Simulation summary

TiIrO4 in P-421m, neutral O vacancy (next to 1 Ir and 2 Ti), 24-atom cell
functional: DFT-PBEsol
density of states within about 0.4 eV of the Fermi energy: 0.373 states/eV per atom

HfMoN2 in P-6m2
functional: RPBE
density of states within about 0.4 eV of the Fermi energy: 0.429 states/eV per atom

tetragonal ZrNbO$_4$ in P$\bar{4}$m2, no. 115
functional: DFT-PBE
remark: doubtful
density of states within about 0.4 eV of the Fermi energy: 0.509 states/eV per atom

HfRh3 in Pm-3m, Zr substituting for Hf, 1 in 8
functional: DFT-PBE
density of states within about 0.4 eV of the Fermi energy: 0.907 states/eV per atom

rhombohedral SnSi$_4$C$_3$Ge$_2$ in R3m, no. 160, phosphorus substituting for germanium (site 1 of 2), substituted fraction x = 1/8
functional: DFT-r2SCAN
density of states within about 0.4 eV of the Fermi energy: 0.131 states/eV per atom

HfZr3TiN5 in R3m
functional: r2SCAN+SOC
density of states within about 0.4 eV of the Fermi energy: 0.314 states/eV per atom

tetragonal nickel (Ni) in I4/mmm, no. 139, at a (001) biaxial strain of +1.5%
functional: optB88-vdW
density of states within about 0.4 eV of the Fermi energy: 1.581 states/eV per atom
spin polarisation near the Fermi level: -66.04 %
largest on-site spin moment: 0.614 μ_B
expt.: unstrained Ni (Fm-3m): ordered moment = 0.62 μB (for Ni, neutron scattering)

orthorhombic TiNiSi$_2$ in Pmm2, no. 25
functional: DFT-r2SCAN
density of states within about 0.4 eV of the Fermi energy: 0.477 states/eV per atom